Simulation summary

Calculations on BaS8Sn2Sr3 (C2) with HISS yield a mean electron effective mass of 0.41 m_e.
Calculations on C54 Ge2Ti with PET-OMAD-S (machine-learned potential) yield a volume of 15.5 Å³/atom. In the lab, it shows a volume of 15.97 Å³/atom (diffraction).
With PBEsol, we obtain for Ga6InSb7 (I-4m2) a lowest optical phonon at the zone centre (negative if imaginary) of 31.80 cm⁻¹, a mean lattice thermal conductivity at 300 K of 13.22 W/(m K), a lattice thermal conductivity across the c axis at 300 K of 15.44 W/(m K) and a mean lattice thermal conductivity at 300 K with a single isotope of each element of 13.40 W/(m K).
With PBEsol, we obtain for AsTeY2 (R3m) a phonon-limited resistivity at 300 K of 35.5 μΩ cm.
With r2SCAN+rVV10, we obtain for AlNbO4 (F-43m) (constrained to the AlVO4 lattice) a calculated smallest direct gap of 5.512 eV.
With LDA, we obtain for As2Pt (C2/c) a lowest optical phonon at the zone centre (negative if imaginary) of 62.43 cm⁻¹.
Calculations on ordered Ga0.2Sc0.8N (I-4) with PET-MAD-S 1.6 (machine-learned potential) yield a shear modulus (Hill average) of 44.21 GPa, a Young's modulus (Hill average) of 120.2 GPa, an elastic constant C11 of 189.5 GPa, an elastic constant C12 of 108.9 GPa, an elastic constant C13 of 129.2 GPa and an elastic constant C33 of 172.3 GPa.
With PBEsol, we obtain for O12Ti6W (R-3) a formation energy of -2.79 eV/atom.
Calculations on Al3Bi3Cd2Se3Zn (Cm) with PBEsol yield a shear modulus (Hill average) of 20.30 GPa, a Young's modulus (Hill average) of 53.20 GPa, a Poisson's ratio (Hill average) of 0.310, a longitudinal speed of sound in a polycrystal of 3.534 km/s, a transverse speed of sound in a polycrystal of 1.854 km/s and an elastic Debye temperature of 201.1 K.
Calculations on Cu2MgSe2SiTe2 (Fmm2) with MACE-MPA-0 (machine-learned potential) yield a volume of 25.4 Å³/atom.
Calculations on Al2CuNiPt2 (R3m) with AM05 yield a density of states within about 0.2 eV of the Fermi level of 0.539 states/eV per atom.
With PBEsol, we obtain for C4HfNb2Ta (Pmmm) a density of states within about 0.2 eV of the Fermi level of 0.349 states/eV per atom, a shear modulus (Hill average) of 216.4 GPa, a Young's modulus (Hill average) of 526.0 GPa, a Poisson's ratio (Hill average) of 0.215, a longitudinal speed of sound in a polycrystal of 7.386 km/s and a transverse speed of sound in a polycrystal of 4.448 km/s.
With r2SCAN, we obtain for Zr3MoIr2 (Cmmm) (remark: without LO-TO splitting) a highest zone-center phonon frequency of 227 cm-1.
With PBEsol, we obtain for MnNi9Pt2 (P-3m1) a bulk modulus of 222 GPa.
Calculations on Hf2Nb2In (I4/mmm) with r2SCAN yield a resistivity from phonons at 300 K (in the basal plane) of 24.10 μΩ cm, a resistivity from phonons at 300 K (along c) of 153.4 μΩ cm, an electron-phonon coupling constant λ of 0.680 and an electrons' mean free path at 300 K of 3.347 nm.
With HSE06, we obtain for NNbTi (P4/nmm) (remark: without LO-TO splitting) a highest zone-center phonon frequency of 618 cm-1.
Calculations on BaLa2Zn2 (Cmmm) with HSE06 yield a volume of 34.5 Å³/atom.
Calculations on rhombohedral BaBiO3 (R-3) (+3.38% shear strain between [1-100] and [0001]) with optB88-vdW (remark: doubtful: the cells may differ in a second way, such as a distortion that only some of them made, so their differences needn't come from the stated change) yield a calculated smallest direct gap of 1.100 eV.
Calculations on ZrV2C2 (R-3m) (on the lattice of TaV2C2) with HSE06 yield a density of states within about 0.2 eV of the Fermi level of 0.254 states/eV per atom.
With r2SCAN+rVV10+SOC, we obtain for V2S3Se (Pm) a calculated band gap of 0.00 eV.
Calculations on Ge4S2SeTe (C2/m) with LC-ωPBE yield a volume of 22.8 Å³/atom.
With r2SCAN, we obtain for Be2MgS3 (Cc) a bulk modulus of 83 GPa.
With r2SCAN, we obtain for CsLuScF7 (Amm2) a calculated smallest direct gap of 5.981 eV.
With r2SCAN, we obtain for Hf2RhZr (P4/mmm) a volume of 19.8 Å³/atom.